DFT results

LiSiBO4 (I-4) was studied in r2SCAN meta-GGA, where its volume equals 9.4 Å³/atom. When it is measured, the volume is 9.29 Å³/atom (diffraction).
NiMo6Te6 (C2/m) was studied in r2SCAN+rVV10, where its bulk modulus B equals 41 GPa.
Within r2SCAN+U, Mg6Ni3Fe2O12 (C2/m) is found to have a computed energy gap of 1.85 eV.
Cu2TiO3(SeO3) (C2/c) was studied in r2SCAN+rVV10, where its maximum local magnetic moment equals 0.67 μB, its magnetic polarization J equals 0.00 T and its energy gain of the FM state over the most stable alternative spin configuration equals -2 meV per magnetic atom.
Within r2SCAN meta-GGA, SrCeBiAuO6(010) surface (Pm) is found to have a γ_surf of 1.01 J m-2.
Sn2GeO6 (P321) was studied in r2SCAN+rVV10, where its net magnetic moment μ equals 0.00 Bohr magnetons per atom.
Within r2SCAN meta-GGA, Tl5Si2 (P2_1/c) is found to have a D_calc of 9.36 g/cc, an E_hull (compound itself excluded from the hull) of 46 meV atom⁻¹, an E_coh of 2.78 eV/atom and a density of states at the Fermi energy of 0.35 per eV per atom.
cupric oxide (CuO) (P4_2/m) was studied in r2SCAN+U, at 300 K with vibrations, where its atomic volume at 300 K with phonon contributions (r2SCAN+U) equals 10.15 Å³/atom. In the lab, CuO (C2/c) shows a volume of 10.13 Å³/atom (diffraction).
Within r2SCAN meta-GGA, FrAu (Pm-3m) is found to have a computed energy gap of 1.26 eV.
Within r2SCAN meta-GGA, Ni9Ge(121) surface (P4/m) is found to have an E_vac − E_F of 4.89 eV.
Within GGA-PBEsol, Lu3Be2Si3 (Cmcm) is found to have a heat of formation of -0.63 eV/atom.
MnGeTe2 (Pmn2_1) was studied in HSE06 hybrid DFT, where its computed minimum direct band gap equals 1.16 eV and its computed band gap including spin-orbit coupling equals 0.75 eV.
Within r2SCAN meta-GGA, Sr3Al5P (Cmcm) is found to have a net magnetic moment μ of 0.00 Bohr magnetons per atom.
Within r2SCAN meta-GGA, a (010) slab of lead pyrotantalate (Pb2Ta2O7) (Cmc2_1) is found to have a γ_surf of 0.52 J m-2.
Sc4Se5 (C2/m) was studied in r2SCAN+rVV10, where its volume equals 22.0 Å³/atom.
HfGeF8 (Pmma) was studied in PET-MAD, harmonic, on a structure that the potential relaxed and DFT didn't, where its minimum optical mode frequency at Γ from a machine-learning force field (MLFF, imaginary modes negative) equals 35 cm^-1, its ω_max(Γ) (MLIP, no LO-TO splitting) equals 796 cm^-1, its MLIP-predicted frequency of the softest cell-doubling mode (negative for an unstable mode) equals -46 cm^-1, its frequency of the most unstable phonon mode with a machine-learned interatomic potential (negative, or 0 if all modes are stable) equals -46 cm^-1 and its highest phonon frequency from a machine-learned interatomic potential equals 809 cm^-1.
Within r2SCAN meta-GGA, Sr4Ca2PbSnO2 (P4/mmm) is found to have a volume of 25.8 Å³/atom.
BaGa2GeTe5 (Ima2) was studied in r2SCAN meta-GGA, where its heat of formation equals -0.73 eV/atom.
Within r2SCAN meta-GGA, the (101) surface of VO(AsO4) (Pnma) is found to have an E_vac − E_VBM of 7.52 eV.
Within r2SCAN meta-GGA, SrW4Ge (Pmma) is found to have a heat of formation of -0.17 eV/atom.
TaPtCu(100) surface (Pnma) was studied in r2SCAN meta-GGA, where its γ_surf equals 1.89 J m-2.
Within r2SCAN+rVV10, Ag3ScZrTe5 (R3m) is found to have a D_calc of 6.82 g/cc, an E_hull (compound itself excluded from the hull) of 77 meV atom⁻¹, an E_coh of 3.86 eV/atom and a density of states at the Fermi energy of 0.28 per eV per atom.
Within r2SCAN meta-GGA, TiSiTe3 (P-1) is found to have a bulk modulus B of 20 GPa.
Co2GaF7 (P2_12_12) was studied in r2SCAN+U, where its volume equals 11.4 Å³/atom.
Within r2SCAN meta-GGA, Ti2NbV(210) surface (Fm-3m) is found to have a γ_surf of 2.05 J m-2.
Within r2SCAN+rVV10, ScSiBi4 (C2/m) is found to have a heat of formation of -0.18 eV/atom.
Fe2NiPdAl4 (R-3m) was studied in r2SCAN+rVV10, where its D_calc equals 6.41 g/cc, its E_hull (compound itself excluded from the hull) equals 47 meV atom⁻¹, its E_coh equals 4.75 eV/atom and its density of states at the Fermi energy equals 0.45 per eV per atom.
Within r2SCAN meta-GGA, Co5Ge (C2/m) is found to have a volume of 11.3 Å³/atom.
Ba4Be4Si19 (I-43m) was studied in HSE06 hybrid DFT, where its B (HSE06) equals 79 GPa, its HSE06 shear modulus G equals 69 GPa and its E (HSE06) equals 160 GPa.
Within r2SCAN+rVV10, SnSe3 (P1) is found to have a heat of formation of -0.31 eV/atom.
Sr3SnO4 (I-43m) was studied in r2SCAN meta-GGA, where its D_calc equals 5.37 g/cc, its E_hull (compound itself excluded from the hull) equals 56 meV atom⁻¹ and its E_coh equals 5.09 eV/atom.
tungsten disilicide (WSi2) (Pnma) was studied in HSE06 with spin-orbit coupling, where its k-space distance between the Weyl points nearest E_F (HSE06) equals 0.00 Å⁻¹ and its common logarithm of the number of conduction electrons per cubic centimetre at 300 K at the HSE06 level equals 20.5.